First-principles data

| Formula | Space group | System | experiment | Method | Remark | Result |
|---|---|---|---|---|---|---|
| W2VHf | Cmmm | - | - | HSEsol | - | V/N 15.9 Å3/atom |
| ordered GaMo0.5W0.5O4F | P-4m2 | -0.8% uniaxial strain along [100] | - | PBEsol | without LO-TO splitting | highest Γ-point phonon frequency 1010 cm-1 |
| AuNi4Sc | F-43m | - | - | PBEsol | - | lowest zone-centre optic mode frequency (negative when imaginary) 118.9 cm-1 |
| Zn2MnBa2P2O2 | I4/mmm | - | - | PBEsol | - | ΔHf -1.33 eV atom⁻¹ |
| BeCdGe2P4 | I-4 | - | - | PBEsol | - | c13 58.57 GPa; c33 127.6 GPa; c44 61.29 GPa; Poisson's ratio (Voigt–Reuss–Hill average) 0.252; polycrystalline P-wave velocity 5.919 km/s; polycrystalline shear wave velocity 3.410 km/s |
| ZnMg2S2Se | Cmc2_1 | - | - | LDA | - | ΔHf -1.17 eV atom⁻¹ |
| beta-Y2Si2O7 | - | - | a = 6.875, b = 8.97, c = 4.721 Å (powder diffraction, on the paper's own axes), density = 4.05 g/cm³ (keiviite, monoclinic, thortveitite group) | r2SCAN | - | unit-cell edge length a 6.884 Å; length of lattice vector b 8.991 Å; lattice parameter c 4.733 Å; density ρ 4.007 g/cc; avg. NN distance rNN 1.740 Å; β (conventional cell) 101.8 degrees |
| AgCu3Cl4 | I-42m | +1.6% biaxial strain in the (001) plane, other dimensions held | - | LDA | - | lowest zone-centre optic mode frequency (negative when imaginary) 27.56 cm-1 |
| MgBaB2O5 | C2 | - | - | r2SCAN+D3(BJ) | - | ΔHf -2.93 eV atom⁻¹ |
| NaBC | P6_3/mmc | +3% biaxial strain in the (0001) plane | - | r2SCAN | without LO-TO splitting | highest Γ-point phonon frequency 942 cm-1 |
| ordered Hf0.25Zr0.75Se0.25Te1.75 | Pm | - | - | SOGGA | - | DOS within ~0.4 eV of EF 0.302 states/eV per atom |
| Al6IrRuFe4 | I4/mmm | - | - | r2SCAN | - | magnetic moment 0.55 μB per atom |
| Hf2Pb3O7 | I4/mmm | on the lattice of Ba3Hf2O7 | - | HSE06 | - | computed energy gap 3.01 eV |
| AuKRbAs | P2_1/m | - | - | MACE-MPA-0 (machine-learned potential) | - | lowest zone-centre optic mode frequency (negative when imaginary) 35.80 cm-1 |
| YCo2SiAs | I4mm | - | - | mBEEF | - | DOS within ~0.2 eV of EF 0.417 states/eV per atom; electron spin polarization in an energy window around EF 13.67 %; maximum site-projected spin moment 0.749 μB |
| Au3Ni | P6_3/mmc | - | - | PBEsol | - | ΔHf 0.08 eV atom⁻¹ |